Calculated properties

When hexagonal gadolinium(III) oxide (uniaxially strained by -1.5% along [1-100]) is calculated with DFT (PBEsol), the lattice constant a is 3.670 Å, the unit-cell edge length c is 5.856 Å, the calculated density is 8.705 g/cm3, the average distance from each atom to its closest neighbor is 2.282 Å, the distance from gadolinium to the closest atom in its first coordination shell is 2.223 Å and the longest center-to-vertex distance in the Gd coordination polyhedron is 2.608 Å. As measured, unstrained Gd2O3 (body-centred cubic, Ia-3) has a density of 7.407 g/cm³ (288 K). When AgBiPCl (space group Pmn21) (uniaxially strained by +1.5% along [100]) is calculated with PBE+D3(BJ), the lattice constant a is 4.129 Å, the lattice parameter b is 10.68 Å, the unit-cell edge length c is 4.223 Å, the calculated density is 6.837 g/cm3, the average distance from each atom to its closest neighbor is 2.555 Å and the distance from bismuth to the closest atom in its first coordination shell is 2.725 Å. When MgEu (space group Pm-3m) is calculated with DFT (PBE), the lattice constant a is 3.999 Å, the calculated density is 4.576 g/cm3, the average distance from each atom to its closest neighbor is 3.463 Å, the distance from magnesium to the closest atom in its first coordination shell is 3.463 Å and the longest center-to-vertex distance in the Mg coordination polyhedron is 3.463 Å. When CoNiGeSi (space group Pmm2) is calculated with DFT (r2SCAN), the lattice constant a is 2.964 Å, the lattice parameter b is 3.360 Å, the unit-cell edge length c is 4.764 Å, the calculated density is 7.643 g/cm3, the average distance from each atom to its closest neighbor is 2.347 Å and the distance from cobalt to the closest atom in its first coordination shell is 2.368 Å. When Tb2GdNi9In6 (space group P-62m) is calculated with PBE+U, the lattice constant a is 9.214 Å and the unit-cell edge length c is 4.303 Å. We ran rev-vdW-DF2 on Al2B2N3P (space group Pmm2) and found that its lattice constant a is 3.014 Å, its lattice parameter b is 6.225 Å, its unit-cell edge length c is 5.348 Å, its calculated density is 2.459 g/cm3 and its average distance from each atom to its closest neighbor is 1.600 Å. We ran DFT (r2SCAN) on ordered Ti0.25Zr0.75O2 (space group I4/mmm) (at p = 4 GPa) and found that its lattice constant a is 4.998 Å, its unit-cell edge length c is 9.989 Å, its calculated density is 5.983 g/cm3, its average distance from each atom to its closest neighbor is 2.134 Å, its distance from titanium to the closest atom in its first coordination shell is 2.118 Å and its longest center-to-vertex distance in the Ti coordination polyhedron is 2.118 Å. When MgCd2ZnO4 (space group Pmmm) is calculated with DFT (r2SCAN), the lattice constant a is 3.212 Å, the lattice parameter b is 4.529 Å, the unit-cell edge length c is 6.412 Å, the calculated density is 6.738 g/cm3 and the average distance from each atom to its closest neighbor is 2.259 Å. We ran DFT (PBE) on Ba2SnPbO6 (space group Fm-3m) and found that its lattice constant a is 8.527 Å, its calculated density is 7.463 g/cm3, its average distance from each atom to its closest neighbor is 2.279 Å, its distance from barium to the closest atom in its first coordination shell is 3.015 Å and its longest center-to-vertex distance in the Ba coordination polyhedron is 3.015 Å. We ran DFT (PBE) on ZrNb2TiSi4 (space group Pmm2) (at 5 GPa) and found that its lattice constant a is 3.627 Å, its lattice parameter b is 7.574 Å, its unit-cell edge length c is 4.546 Å, its calculated density is 5.813 g/cm3, its average distance from each atom to its closest neighbor is 2.614 Å and its distance from silicon to the closest atom in its first coordination shell is 2.592 Å. We ran PBE+D3(BJ) on TaMo3S6Te2 (space group P-6m2) and found that its lattice constant a is 3.262 Å, its unit-cell edge length c is 24.93 Å, its calculated density is 6.623 g/cm3 and its average distance from each atom to its closest neighbor is 2.500 Å. We ran PBE+D3(BJ) on ZrSn3Se8 (space group P-3m1) (uniaxially strained by +1.5% along [1-100]) and found that its lattice constant a is 7.722 Å, its unit-cell edge length c is 5.946 Å, its calculated density is 5.892 g/cm3, its average distance from each atom to its closest neighbor is 2.712 Å, its distance from selenium to the closest atom in its first coordination shell is 2.706 Å and its longest center-to-vertex distance in the Se coordination polyhedron is 2.757 Å. We ran DFT (PBEsol) on BST 50/50 (space group Amm2) (under biaxial strain of +2% in the (001) plane) and found that its lattice constant a is 8.006 Å, its lattice parameter b is 5.693 Å, its unit-cell edge length c is 5.533 Å, its calculated density is 5.488 g/cm3, its average distance from each atom to its closest neighbor is 2.069 Å and its distance from strontium to the closest atom in its first coordination shell is 2.655 Å. When rhombohedral double perovskite Ba2BiTaO6 is calculated with DFT (PBEsol), the lattice constant a is 6.072 Å, the unit-cell edge length c is 14.59 Å, the calculated density is 8.133 g/cm3, the average distance from each atom to its closest neighbor is 2.164 Å, the distance from bismuth to the closest atom in its first coordination shell is 2.337 Å and the longest center-to-vertex distance in the Bi coordination polyhedron is 2.337 Å. When Sn3Si3C2Ge4 (space group Pmm2) (under biaxial strain of -2% in the (100) plane) is calculated with DFT (r2SCAN), the lattice constant a is 3.863 Å, the lattice parameter b is 3.800 Å, the unit-cell edge length c is 16.02 Å, the calculated density is 5.329 g/cm3, the average distance from each atom to its closest neighbor is 2.292 Å and the distance from germanium to the closest atom in its first coordination shell is 2.349 Å. When Sn4S2TeSe (space group Pm) (under biaxial strain of -1.2% in the (001) plane) is calculated with rVV10, the lattice constant a is 4.643 Å, the lattice parameter b is 4.174 Å, the unit-cell edge length c is 11.80 Å, the calculated density is 5.413 g/cm3, the average distance from each atom to its closest neighbor is 2.748 Å and the distance from sulfur to the closest atom in its first coordination shell is 2.686 Å. When FeNiCdZn (space group Pmm2) (-1.2% biaxial strain in the (001) plane) is calculated with DFT (PBE), the lattice constant a is 2.721 Å, the lattice parameter b is 4.320 Å, the unit-cell edge length c is 4.850 Å, the calculated density is 8.513 g/cm3, the average distance from each atom to its closest neighbor is 2.614 Å and the distance from nickel to the closest atom in its first coordination shell is 2.557 Å. We ran DFT (r2SCAN) on Sb2O5 (space group P21/c) (at 2.5 GPa) and found that its lattice constant a is 9.718 Å, its lattice parameter b is 4.833 Å, its unit-cell edge length c is 7.168 Å, its calculated density is 6.813 g/cm3, its average distance from each atom to its closest neighbor is 1.934 Å and its distance from antimony to the closest atom in its first coordination shell is 1.879 Å. When Sb2O5 (C2/c) at ambient pressure is measured, the density is 6.7 g/cm³. We ran DFT (r2SCAN) on Ti2VWSi8 (space group C222) and found that its lattice constant a is 8.159 Å, its lattice parameter b is 8.476 Å, its unit-cell edge length c is 4.659 Å, its calculated density is 5.723 g/cm3, its average distance from each atom to its closest neighbor is 2.491 Å and its distance from tungsten to the closest atom in its first coordination shell is 2.569 Å. We ran DFT (PBEsol) on Co2Pt3PdSi3 (space group Amm2) and found that its lattice constant a is 3.482 Å, its lattice parameter b is 11.08 Å, its unit-cell edge length c is 6.260 Å, its calculated density is 12.29 g/cm3, its average distance from each atom to its closest neighbor is 2.377 Å and its distance from palladium to the closest atom in its first coordination shell is 2.359 Å. We ran DFT (LDA) on YAlO3 (space group Imma) (at 9 GPa) and found that its lattice constant a is 5.077 Å, its lattice parameter b is 7.217 Å, its unit-cell edge length c is 5.153 Å, its calculated density is 5.765 g/cm3, its average distance from each atom to its closest neighbor is 1.914 Å and its average nearest-neighbor distance at the 12-coordinate Y site is 2.570 Å. Experimentally, YAlO3 (GdFeO3 type, Pnma) at ambient pressure has a density of 5.36 g/cm³. We ran DFT (PBEsol) on Fe3Se4 (space group C2/m) and found that its lattice constant a is 11.88 Å, its lattice parameter b is 3.423 Å, its unit-cell edge length c is 5.943 Å, its calculated density is 7.440 g/cm3, its average distance from each atom to its closest neighbor is 2.356 Å and its β (conventional cell) is 116.8 °. Experimentally, Fe3Se4 (C2/m) has b = 3.53 Å (diffraction, on the paper's own axes) and a density of 6.52 g/cm³ (monoclinic, pseudo NiAs type, powder, 293 K, X-ray density from cell, neutron diffraction). When Td-tungsten telluride (uniaxially strained by -2% along [010]) is calculated with r2SCAN+D3(BJ), the lattice constant a is 3.522 Å, the lattice parameter b is 6.148 Å, the unit-cell edge length c is 14.31 Å, the calculated density is 9.412 g/cm3, the average distance from each atom to its closest neighbor is 2.739 Å and the distance from tungsten to the closest atom in its first coordination shell is 2.711 Å. As measured, WTe2 (Td orthorhombic, Pmn21) has a = 6.282, c = 14.07 Å (300 K, powder XRD, on the paper's own axes). As measured, unstrained WTe2 (orthorhombic, Pmn21) has a density of 9.43 g/cm³ (298 K). We ran DFT (PBE) on NdCoAl (space group Pnma) and found that its lattice constant a is 7.485 Å, its lattice parameter b is 4.607 Å and its unit-cell edge length c is 6.675 Å. We ran PBE+U on Eu2Ag12As7 (space group P-6) and found that its lattice constant a is 10.77 Å and its unit-cell edge length c is 4.296 Å. We ran r2SCAN+rVV10 on ScPbPBr2 (space group P-6m2) (at p = 1.5 GPa) and found that its lattice constant a is 4.205 Å, its unit-cell edge length c is 10.96 Å, its calculated density is 4.380 g/cm3, its average distance from each atom to its closest neighbor is 2.804 Å, its distance from phosphorus to the closest atom in its first coordination shell is 2.428 Å and its longest center-to-vertex distance in the P coordination polyhedron is 2.428 Å. When W2MoReSe8 (space group P3m1) (uniaxially strained by +1% along [1-100]) is calculated with PBE+D3(BJ), the lattice constant a is 3.297 Å, the unit-cell edge length c is 25.30 Å, the calculated density is 8.985 g/cm3, the average distance from each atom to its closest neighbor is 2.528 Å, the distance from selenium to the closest atom in its first coordination shell is 2.515 Å and the longest center-to-vertex distance in the Se coordination polyhedron is 2.541 Å. When ordered Zn0.25Cd0.75S (space group P1) is calculated with DFT (r2SCAN), the lattice constant a is 4.060 Å, the lattice parameter b is 7.065 Å, the unit-cell edge length c is 7.799 Å, the calculated density is 4.613 g/cm3 and the average distance from each atom to its closest neighbor is 2.441 Å. We ran DFT (PBEsol) on RhCo (space group P3m1) (under biaxial strain of -2.4% in the (0001) plane) and found that its lattice constant a is 2.541 Å, its unit-cell edge length c is 8.398 Å, its calculated density is 11.45 g/cm3, its average distance from each atom to its closest neighbor is 2.475 Å, its distance from cobalt to the closest atom in its first coordination shell is 2.410 Å and its longest center-to-vertex distance in the Co coordination polyhedron is 2.576 Å. We ran DFT (r2SCAN) on TaNb2VO10 (space group Amm2) and found that its lattice constant a is 7.011 Å, its lattice parameter b is 7.032 Å, its unit-cell edge length c is 9.232 Å, its calculated density is 4.216 g/cm3 and its average distance from each atom to its closest neighbor is 1.806 Å. When NbMoAs4 (space group Cm) (+1.2% uniaxial strain along [010]) is calculated with DFT (r2SCAN), the lattice constant a is 9.204 Å, the lattice parameter b is 3.417 Å, the unit-cell edge length c is 7.744 Å, the calculated density is 7.636 g/cm3, the average distance from each atom to its closest neighbor is 2.593 Å and the distance from niobium to the closest atom in its first coordination shell is 2.659 Å. We ran DFT (PBE) on MnGe3S2Se2 (space group Imm2) (under biaxial strain of -3% in the (001) plane) and found that its lattice constant a is 5.326 Å, its lattice parameter b is 5.359 Å, its unit-cell edge length c is 11.09 Å, its calculated density is 5.191 g/cm3, its average distance from each atom to its closest neighbor is 2.593 Å and its distance from manganese to the closest atom in its first coordination shell is 2.494 Å.